rhombohedral CrSiTe₃ (R3̄), [11̄00] axis strained uniaxially by +1.6%
functional: r2SCAN+D3(BJ)
largest local magnetic moment (spin contribution): 3.326 Bohr magnetons
strain energy: 1.977 meV/atom
uniaxial stress (tension positive): 1.418 GPa
experiment: unstrained CrSiTe3 (rhombohedral van der Waals layered, R-3): ordered moment = 2.8 μB (single crystal, for Cr, 2 K, isothermal magnetization)

trigonal CaI₆MgV (P312), -1% (0001) biaxial strain
functional: vdW-DF-cx
largest local magnetic moment (spin contribution): 2.780 Bohr magnetons

cubic F₃Mn (Pm3̄m)
functional: PBEsol+SOC
largest local magnetic moment (spin contribution): 3.706 Bohr magnetons
largest magnitude of the atomic orbital moment μL: 0.018 Bohr magnetons
experiment: F3Mn (monoclinic, C2/c): ordered moment = 4 μB (for Mn, 4.2 K)

rhombohedral FeLa₂LiO₆ (R3̄)
functional: r2SCAN+rVV10
remark: not the ground state
largest local magnetic moment (spin contribution): 2.448 Bohr magnetons

cubic PtV (Pm3̄m), in the unit cell of VRu
functional: DFT-PBEsol
largest local magnetic moment (spin contribution): 1.042 Bohr magnetons

tetragonal CoKO₂ (P4/nmm), -2% (001) biaxial strain
functional: DFT-HSE06
remark: not the ground state
largest local magnetic moment (spin contribution): 2.935 Bohr magnetons
strain energy: 6.966 meV/atom
direction-averaged in-plane stress σip (positive for tension): -3.884 GPa

rhombohedral GdRbS₂ (R3̄m)
functional: B1WC
largest local magnetic moment (spin contribution): 6.847 Bohr magnetons

CsLiMnTe2 (I-4m2), -0.8% biaxial strain in the (001) plane
functional: MS-B86bl
remark: not the ground state
largest local magnetic moment (spin contribution): 4.398 Bohr magnetons
strain energy: 0.551 meV/atom
direction-averaged in-plane stress σip (positive for tension): -0.329 GPa